Within r²SCAN, MgCdZn₂Te₄ (I4̄2m) is found to have a mass per unit volume of 5.13 g/cm³, a formation energy with respect to competing phases of 16 meV/atom and a cohesive energy (E_coh) of 2.53 eV/atom.
MgCdSe₂ (I4̄2d) was studied in r²SCAN+rVV10, where its formation energy from the elements equals -1.09 eV/atom.
Within r²SCAN, NbCuGe (P4/nmm) is found to have a second-highest principal plasma energy divided by the highest of 0.93, a flat-surface solar absorptance of 44 %, a daylight transmittance at a film thickness of 10 nm of 22 %, a LSPR quality factor −ε′/ε″ (λ = 633 nm) of 0.00, a R at 633 nm of 53 % and a ΔR between polarizations at 633 nm of 3 points.
Within HSE06, SrCu2O3 (Cmmm) (temperature: 300) (remark: without scattering by spins) is found to have a highest principal lattice thermal conductivity at room temperature from the Peierls–Boltzmann equation with the HSE06 hybrid functional of 10.58 W m-1 K-1, a κL,avg (300 K, isotopically pure, BTE, HSE06) of 7.73 W m-1 K-1, a lattice thermal conductivity κa at room temperature (Boltzmann transport, HSE06 hybrid functional) of 10.58 W m-1 K-1, a lattice thermal conductivity along the b axis at room temperature from the Boltzmann transport equation with HSE06 of 8.26 W m-1 K-1 and a lattice thermal conductivity along the c axis at room temperature (BTE, HSE06) of 4.22 W m-1 K-1.
Cs₂GeSe₃ (C2/m) was studied in r²SCAN+rVV10, where its mass per unit volume equals 4.31 g/cm³, its formation energy with respect to competing phases equals -33 meV/atom and its cohesive energy (E_coh) equals 3.36 eV/atom. In experiments on Cs2GeSe3 (monoclinic), the density is 4.248 g/cm³ (X-ray density).
LiCa₃Ga₃ (101̄) (C2/m) was studied in PBEsol, where its E_vac − EF equals 2.67 eV.
Mg₂Co₃Si (P6₃/mmc) was studied in r²SCAN, where its mass per unit volume equals 5.32 g/cm³, its formation energy with respect to competing phases equals -27 meV/atom, its cohesive energy (E_coh) equals 3.90 eV/atom and its DOS(EF) equals 0.65 per eV per atom.
Cu₂Ga₂Se₃S (C2) was studied in HSE06, where its computed minimum direct band gap equals 1.54 eV. Experiment gives CuGaS0.5Se1.5 (alloy, I-42d) a band gap of 1.87 eV (experimental value quoted from Samanta).